Calculated properties

When a sheet of MnPS3 is calculated with HSEsol (remark: not the ground state), the calculated bandgap is 1.86 eV. When ordered FeSe0.5Te0.5 in Pmmn, no. 59 (-2.4% uniaxial deformation along [001], cell otherwise fixed) is calculated with PBEsol, the calculated bandgap is 0.00 eV. When NiPS3 in C2/m, no. 12 ((001) in-plane biaxial strain of -0.5%) is calculated with rev-vdW-DF2, the calculated bandgap is 0.36 eV. In experiments on unstrained NiPS3 (C2/m), the band gap is 1.6 eV. We ran HSE06 on AgCoO2 in R-3m, no. 166 ([0001] axis strained uniaxially by +1.5%) (remark: doubtful: the step to a band edge, which was taken from another method's bands, may not hold here) and found that its calculated bandgap is 2.66 eV. When ordered Ga0.5Al0.5N in P3m1, no. 156 (ordered P3m1 structure with 50% unlike-atom pairs) is calculated with PBE, the calculated bandgap is 2.98 eV. We ran LDA on ordered Zn0.5Hg0.5Te in R3m, no. 160 (+2% biaxial strain parallel to (0001), zero out-of-plane strain) and found that its calculated bandgap is 0.00 eV. When Hf2SnO6 in C2, no. 5 is calculated with HSE06@PBE, the calculated bandgap is 5.34 eV. We ran HSE06+D3(BJ) on MgSnO2 in P4mm, no. 99 (external pressure of 4 GPa) and found that its calculated bandgap is 1.61 eV. When BiFeO3 in R3m, no. 160 (external pressure of 8 GPa) is calculated with PBEsol, the calculated bandgap is 0.00 eV. We ran BLYP on Mo7CrN8 in P3m1 (+3.6% biaxial strain in the (0001) plane) and found that its calculated bandgap is 0.00 eV. We ran HSE06 on PbZnSSe in R3m and found that its calculated bandgap is 0.45 eV. When Sr2PbSnO6 in P4/mmm is calculated with r²SCAN (remark: doubtful: the gap is so narrow that the bands may be crossed or inverted), the calculated bandgap is 0.03 eV. When ordered K0.5Rb1.5NiO2 in Amm2, no. 38 (+2.4% biaxial strain parallel to (001), zero out-of-plane strain) is calculated with HSE06, the calculated bandgap is 3.88 eV. When SnSSe in P2/m, no. 10 is calculated with B3PW91, the calculated bandgap is 1.80 eV. When SnSSe (alloy, P-3m1) is measured, the band gap is 1.59 eV (nanostructure, diffuse reflectance). When Ag5InSbO6 in P312, no. 149 is calculated with LDA, the calculated bandgap is 0.00 eV. We ran HSE06@PBE on MgCdZnO3 in P2_1, no. 4 ((001) in-plane biaxial strain of +3%) and found that its calculated bandgap is 2.41 eV. When AlNbO4 in Pnc2, no. 30 ((100) in-plane biaxial strain of -0.75%) is calculated with PBEsol, the calculated bandgap is 3.13 eV. We ran r²SCAN on In3Al3N5P in P3m1 (+2.4% biaxial strain in the (0001) plane, other dimensions held) and found that its calculated bandgap is 0.00 eV. When MnO2 in Pnnm is calculated with r²SCAN, the calculated bandgap is 0.32 eV. Experiment gives MnO2 (P42/mnm) a band gap of 0.26 eV (powder). We ran PBE on SrZrO3 in Pm-3m, no. 221 (external pressure of 20 GPa) and found that its calculated bandgap is 3.56 eV. We ran LDA on Ni3AgBi in P-6m2, no. 187 (using the Ni3InBi cell parameters) and found that its calculated bandgap is 0.00 eV. We ran PBE+D3(BJ) on Ca2CdSnF8 in P4mm, no. 99 and found that its calculated bandgap is 2.27 eV. We ran mBJ on β-LiGaO2 ((010) in-plane biaxial strain of -1%) and found that its calculated bandgap is 5.35 eV. When unstrained LiGaO2 (orthorhombic, Pna21) is measured, the band gap is 5.6 eV. When ordered BaS0.5Te0.5 in R-3m, no. 166 (+1.5% biaxial strain parallel to (0001), zero out-of-plane strain) is calculated with HSE06@PBE, the calculated bandgap is 2.40 eV. When Ba2HfPbO6 in P4/mmm, no. 123 is calculated with GW (G0W0 from PBE), the calculated bandgap is 1.10 eV. We ran AM05 on HfTaSi in Pnma and found that its calculated bandgap is 0.00 eV. We ran r²SCAN on LaBiSc2O6 in P4/mmm and found that its calculated bandgap is 2.19 eV. When InGaP2 in P3m1 is calculated with r²SCAN, the calculated bandgap is 1.09 eV. In the lab, InGaP2 (alloy, F-43m) shows a band gap of 1.9 eV (295 K). When MgO in P63mc is calculated with LDA, the calculated bandgap is 3.10 eV. As measured, MgO (Fm-3m) has a band gap of 7.7 eV (approximate). We ran AM05 on ordered Sc0.5Al0.5N in R-3m, no. 166 ((10-10) in-plane biaxial strain of +3.6%) and found that its calculated bandgap is 0.43 eV. When KRbFBr in Pmmm, no. 47 (external pressure of 3 GPa) is calculated with HSE06@PBE, the calculated bandgap is 6.06 eV. We ran PW91 on ordered In0.5Ga0.5N in P4/mmm, no. 123 and found that its calculated bandgap is 0.00 eV. When In0.5Ga0.5N (alloy, wurtzite, P63mc) is measured, the band gap is 1.75 eV (film, 295 K, optical absorption).